AlBPSb in #156 by DFT (PBEsol) => aggregate shear-wave velocity V_S 3.781 km/s, elastic Debye temperature θ_D 465.4 K
Zn₂STe in #156, (0001) in-plane biaxial strain of -1% by DFT (PBEsol) => aggregate shear-wave velocity V_S 2.275 km/s, elastic Debye temperature θ_D 266.2 K
Zn₄S₃O in #215 by PET-OMAD-S (machine-learned potential) => aggregate shear-wave velocity V_S 2.749 km/s, elastic Debye temperature θ_D 356.1 K
wurtzite ZnS in #186, under uniaxial strain of +2.4% in the [0001] direction by DFT (PBEsol) => aggregate shear-wave velocity V_S 2.867 km/s, elastic Debye temperature θ_D 354.8 K [expt.: unstrained ZnS (F-43m): transverse speed of sound = 2.776 km/s (295 K, Voigt-Reuss-Hill average of measured elastic constants), Debye temperature = 339 K (calorimetric, low-temperature heat capacity)]
sinoite (Si₂N₂O), pressure: 8 GPa by DFT (PBEsol) => aggregate shear-wave velocity V_S 5.479 km/s, elastic Debye temperature θ_D 802.5 K
YZrB₄ in #47 by PET-OMAD-S (machine-learned potential) => aggregate shear-wave velocity V_S 5.618 km/s, elastic Debye temperature θ_D 828.4 K
ZrTiC₂ in #123 by PET-OMAD-S (machine-learned potential) => aggregate shear-wave velocity V_S 4.944 km/s, elastic Debye temperature θ_D 724.5 K
Sc2Al5Rh in I4/mmm by PET-OMAD-S (machine-learned potential) => aggregate shear-wave velocity V_S 4.095 km/s, elastic Debye temperature θ_D 532.4 K
MgZnF₄ in #109 by DFT (PBEsol) => aggregate shear-wave velocity V_S 3.223 km/s, elastic Debye temperature θ_D 479.4 K
B₃N₂As in #119, (001) in-plane biaxial strain of -1.6% by DFT (PBEsol) => aggregate shear-wave velocity V_S 7.008 km/s, elastic Debye temperature θ_D 1153 K
SrCaF₄ in #123 by DFT (PBEsol) => aggregate shear-wave velocity V_S 3.100 km/s, elastic Debye temperature θ_D 421.3 K [expt.: Ca0.5Sr0.5F2 (alloy, Fm-3m): Debye temperature = 346 K (diffraction, X-ray Debye-Waller factor)]
zinc blende CdS in #216 by DFT (PBEsol) => aggregate shear-wave velocity V_S 1.912 km/s, elastic Debye temperature θ_D 220.0 K [expt.: CdS (wurtzite, P63mc): transverse speed of sound = 1.84 km/s, Debye temperature = 219 K (0 K)]
Al₂PSb in #115 by DFT (PBEsol) => aggregate shear-wave velocity V_S 3.195 km/s, elastic Debye temperature θ_D 364.3 K
NaInO₂ in #166, under uniaxial strain of -2.25% in the [0001] direction by DFT (PBEsol) => aggregate shear-wave velocity V_S 3.295 km/s, elastic Debye temperature θ_D 473.1 K
Mg₂TiSiO₆ in #146 by PET-OMAD-S (machine-learned potential) => aggregate shear-wave velocity V_S 5.045 km/s, elastic Debye temperature θ_D 789.6 K
ScY2AlN4 in Cmmm by DFT (PBEsol) => aggregate shear-wave velocity V_S 4.849 km/s, elastic Debye temperature θ_D 690.4 K
α-MgH₂, under uniaxial strain of +1% in the [110] direction by DFT (PBEsol) => aggregate shear-wave velocity V_S 4.754 km/s, elastic Debye temperature θ_D 725.3 K
MgGeN₂ in #166, (0001) in-plane biaxial strain of +1.5% by DFT (PBEsol) => aggregate shear-wave velocity V_S 5.063 km/s, elastic Debye temperature θ_D 779.0 K
Ga₂AlP₂Sb in #8 by DFT (PBEsol) => aggregate shear-wave velocity V_S 3.142 km/s, elastic Debye temperature θ_D 366.8 K
Ta2AsP in Pc by PET-OMAD-S (machine-learned potential) => aggregate shear-wave velocity V_S 2.890 km/s, elastic Debye temperature θ_D 378.3 K
Ca4SeS3 in Pm-3m by PET-OMAD-S (machine-learned potential) => aggregate shear-wave velocity V_S 3.572 km/s, elastic Debye temperature θ_D 413.7 K
TaTi₃C₄ in #221 by DFT (PBEsol) => aggregate shear-wave velocity V_S 5.190 km/s, elastic Debye temperature θ_D 787.6 K
Cu3AlIn2O6 in C2/m by DFT (PBEsol) => aggregate shear-wave velocity V_S 2.852 km/s, elastic Debye temperature θ_D 413.1 K
InAl3As4 in R3m by DFT (PBEsol) => aggregate shear-wave velocity V_S 2.885 km/s, elastic Debye temperature θ_D 330.9 K